Crystal; Space group; Case; Method; Remark; Result; measured
Zr2AgCd; P4/mmm; keeping the Zr2AgZn lattice; r²SCAN+SOC; -; Fermi velocity averaged over the Fermi surface 3.623 10⁵ m/s; -
BaSr2CaS4; Cmmm; -; HSE06; doubtful; electron effective mass 0.42 m_0; -
TiGe; Cmcm; -; LDA; -; average volume per atom 15.1 Å³ per atom; -
CaZn2Al; R-3m; -; PBEsol; without LO-TO splitting; ω_max(Γ) 304 1/cm; -
Cr2TiNbHf2N6; C2; -; PBEsol; doubtful: the cell and its end members may not have kept one structure; mixing energy relative to CrTiHfN3 and CrNbHfN3 in the Imm2 structure 0.213 meV atom⁻¹; -
CuSnAsTe; R3m; -; r²SCAN; without LO-TO splitting; ω_max(Γ) 220 1/cm; -
AgC2SeSO6F6; P1; -; r²SCAN+D3(BJ); -; "density 3.131 g/cm^3; average nearest-neighbor distance 1.476 Å; a-axis length 4.968 Å; cell length b 5.119 Å; unit cell dimension c 10.84 Å; average distance from S to its 3 nearest neighbors 1.457 Å"; -
PdTe2; P-3m1; -1.5% [0001] uniaxial strain; HSE06; -; frequency of the lowest Γ-point optical mode (negative values denote imaginary frequencies) 57.30 1/cm; -
MgIn2Te4; I-42m; -; r²SCAN; without LO-TO splitting; ω_max(Γ) 250 1/cm; -
MgLa2Y; P4mm; ε_biax = +1.6% in the (001) plane; SOGGA; -; frequency of the lowest Γ-point optical mode (negative values denote imaginary frequencies) 65.98 1/cm; -
Mg3Au2Ag; P4/mmm; -; SevenNet-l3i5 (machine-learned potential); -; average volume per atom 18.2 Å³ per atom; -
Cd3Mg4S6Se; R3m; -; r²SCAN; without LO-TO splitting; ω_max(Γ) 393 1/cm; -
Na4BaSb2; R-3m; -; PBEsol; -; K0 24 GPa; -
Sb3P; P-1; -; rVV10; -; calculated band gap Eg 0.00 eV; -
MgZrFe4; F-43m; -; PET-OMat-S (machine-learned potential); without LO-TO splitting; ω_max(Γ) 321 1/cm; -
ZrSiO4; I41/amd; +1% biaxial strain in the (110) plane; r²SCAN-L; -; average volume per atom 11.1 Å³ per atom; unstrained ZrSiO4 (I41/amd): volume = 10.88 Å³/atom (diffraction)
PdSeO4; C2/c; -; PBEsol; -; heat of formation -0.53 eV atom⁻¹; -
Ni2CuAl; I4/mmm; ε_biax = +1% in the (001) plane; rev-vdW-DF2; -; average volume per atom 11.5 Å³ per atom; -
TiSe2I2; C2/m; -; LDA; doubtful; electron effective mass 1.00 m_0; -
TiHf3Mo2C3; P3m1; on the lattice of TiNb3Mo2C3; HSE06; -; calculated band gap Eg 0.00 eV; -
Ni5AuSn6; R-3; ε_biax = -1.5% in the (0001) plane; SevenNet-l3i5 (machine-learned potential); -; frequency of the lowest Γ-point optical mode (negative values denote imaginary frequencies) 50.38 1/cm; -
RbNa2H2F; I4/mmm; -; RPA@r²SCAN; -; heat of formation -1.10 eV atom⁻¹; -
ScAlGe; P-62m; -; r²SCAN; -; average DOS within approximately ±0.2 eV of the Fermi level 0.391 states/eV per atom; -
LuCoZn; Imma; -; HSE06; -; elastic Debye temperature θD 231.8 K; -
La4O4TeS; Cmmm; under biaxial strain of +1.6% in the (100) plane, other dimensions fixed; r²SCAN; -; "average nearest-neighbor distance 2.613 Å; shortest bond length from La to its first coordination sphere 2.385 Å; maximum first-shell La–neighbour separation r_max 2.385 Å"; -
ordered Ge0.75Si0.25; Pmma; ε_biax = -3% in the (010) plane; rVV10; -; "strain energy 20.05 meV atom⁻¹; mean in-plane stress (negative in compression) -4.708 GPa"; -
HfZrRu2Sb2; P-4m2; -; WC; -; average DOS within approximately ±0.2 eV of the Fermi level 1.326 states/eV per atom; -
fluorite-type PtSn2; -; ε_biax = +1% in the (111) plane; HSE06; -; "average DOS within approximately ±0.2 eV of the Fermi level 0.278 states/eV per atom; Fermi velocity averaged over the Fermi surface 10.46 10⁵ m/s; strain energy 2.128 meV atom⁻¹; mean in-plane stress (negative in compression) 1.510 GPa"; -
ZrPtSi; F-43m; -; PBEsol; -; average volume per atom 18.6 Å³ per atom; ZrPtSi (Pnma): volume = 16.17 Å³/atom (295 K, diffraction)
MgLu2O4; Cmce; -; HSE06; -; average volume per atom 11.9 Å³ per atom; -
HfMoN2; Pnnm; -; optB88-vdW; -; average DOS within approximately ±0.2 eV of the Fermi level 0.420 states/eV per atom; -
Y2ScGa6; P6/mmm; -; PBEsol; -; average volume per atom 19.4 Å³ per atom; -